Compound, Symmetry, System, Functional, Remark, Result, observed
ZnTe, F-43m, "Cl at the Te position (Cl_Te), 1 in 16", PBEsol, -, a 6.063 Å; average distance from the dopant site to its 4 nearest neighbors 2.617 Å; per-atom volume change ΔV/V_0 -0.116 %, -
rhombohedral LaAlO3, R-3c, "Sr substituting for La, 25% Sr", r2SCAN, -, a 5.356 Å; c 13.12 Å; average distance from the dopant site to its 12 nearest neighbors 2.694 Å; per-atom volume change ΔV/V_0 -0.090 %, -
ilmenite MgSnO3, -, "Li at the Mg position (Li_Mg), 1 in 8", r2SCAN, -, a 5.274 Å; c 14.11 Å; average distance from the dopant site to its 6 nearest neighbors 2.220 Å; per-atom volume change ΔV/V_0 0.349 %, -
KGdOSe, R3m, -, PBE, -, a 3.845 Å; c 21.42 Å; ρ 5.290 g/cm³; ⟨d_NN⟩ 2.698 Å; shortest interatomic distance 2.417 Å, -
Hf2TiS6, P-1, "vanadium at the Ti position, 1 in 4", PBE+D3(BJ), -, a 3.517 Å; lattice parameter b 5.678 Å; c 9.286 Å; average distance from the dopant site to its 6 nearest neighbors 2.401 Å; per-atom volume change ΔV/V_0 -0.823 %, -
VTaC2, R-3m, -, PBE, -, a 3.080 Å; c 14.90 Å; ρ 10.41 g/cm³; ⟨d_NN⟩ 2.153 Å; shortest interatomic distance 2.136 Å, -
NbMo2, P-3m1, -, r2SCAN, -, a 4.503 Å; c 2.790 Å, -
MgHgSe2, R3m, "As substituting for Se (next to 1 Hg and 3 Mg), 25% As", PBE, -, a 4.295 Å; c 21.70 Å; average distance from the dopant site to its 4 nearest neighbors 2.644 Å; per-atom volume change ΔV/V_0 0.342 %, -
WTiTeSe3, -, freestanding sheet, PBEsol, doubtful, a 3.385 Å, -
WMo3S4Te4, Pm, "In substituting for Mo (site 3 of 3), 1 in 6", rev-vdW-DF2, -, a 5.882 Å; lattice parameter b 3.393 Å; c 13.60 Å; average distance from the dopant site to its 6 nearest neighbors 2.751 Å; per-atom volume change ΔV/V_0 3.768 %, -
ordered Ge0.75Si0.25, R3m, "Sb at the Ge position (Sb_Ge) (next to 4 Ge), 1 in 48", PBE, -, a 4.027 Å; c 19.79 Å; average distance from the dopant site to its 4 nearest neighbors 2.659 Å; per-atom volume change ΔV/V_0 1.373 %, -
NbSnS4, C2/m, -, PBE+D3(BJ), -, a 12.82 Å; lattice parameter b 3.512 Å; c 6.441 Å; ρ 4.487 g/cm³; ⟨d_NN⟩ 2.490 Å; β (conventional cell) 119.9 deg, -
ZrTe2, P-3m1, "Ta at the Zr position (Ta_Zr), under +1.5% of biaxial strain in the (0001) plane, 25% Ta", PBE+D3(BJ), -, a 3.934 Å; c 6.427 Å; average distance from the dopant site to its 6 nearest neighbors 2.830 Å; per-atom volume change ΔV/V_0 -0.619 %, -
TiNbS4, Cmmm, "Cl at the S position (Cl_S) (next to 2 Nb and 1 Ti), 1 in 16", PBEsol, -, a 8.263 Å; lattice parameter b 8.522 Å; c 3.332 Å; average distance from the dopant site to its 3 nearest neighbors 2.687 Å; per-atom volume change ΔV/V_0 0.907 %, -
24R-SiC, -, "Al at the Si position (Al_Si) (site 3 of 8), 12.5% Al", PBEsol, -, a 3.085 Å; c 61.51 Å; average distance from the dopant site to its 4 nearest neighbors 1.994 Å; per-atom volume change ΔV/V_0 2.009 %, -
MgZn2O3, P31m, -, PBEsol, -, a 5.633 Å; c 5.178 Å; ρ 4.739 g/cm³; ⟨d_NN⟩ 1.972 Å; average distance d_avg from Mg to the 4 nearest atoms 1.969 Å, -
KAuCl4, P21/c, "Pt substituting for Au (site 2 of 2), 1 in 4", PBE, -, a 9.126 Å; lattice parameter b 6.561 Å; c 12.51 Å; average distance from the dopant site to its 4 nearest neighbors 2.284 Å; per-atom volume change ΔV/V_0 -0.266 %, -
TaWS4, P-6m2, "V substituting for Ta, 1 in 4", PBE+D3(BJ), -, a 3.210 Å; c 12.00 Å; average distance from the dopant site to its 6 nearest neighbors 2.387 Å; per-atom volume change ΔV/V_0 -1.341 %, -
Cs2PdC2, P-3m1, -, r2SCAN, -, a 5.674 Å; c 5.285 Å, a = 5.624 Å (X-ray powder diffraction)
CaCdZn, Ima2, "Au at the Cd position (Au_Cd), 25% Au", PBE, -, a 4.724 Å; lattice parameter b 7.998 Å; c 7.485 Å; average distance from the dopant site to its 10 nearest neighbors 3.094 Å; per-atom volume change ΔV/V_0 -2.332 %, -
ferroelectric orthorhombic HfO2, -, -, r2SCAN, -, a 5.247 Å; lattice parameter b 5.030 Å; c 5.060 Å, -
LiSr4Mg, I422, -, PBEsol, -, a 8.598 Å; c 6.921 Å, -
Ru2N, R-3m, -, PBE, -, a 2.761 Å; c 15.23 Å; ρ 10.71 g/cm³; ⟨d_NN⟩ 2.134 Å; shortest interatomic distance 2.134 Å, -
eulytite (Bi4Si3O12), -, -, PBEsol, -, a 10.28 Å, a = 10.287 Å (diffraction)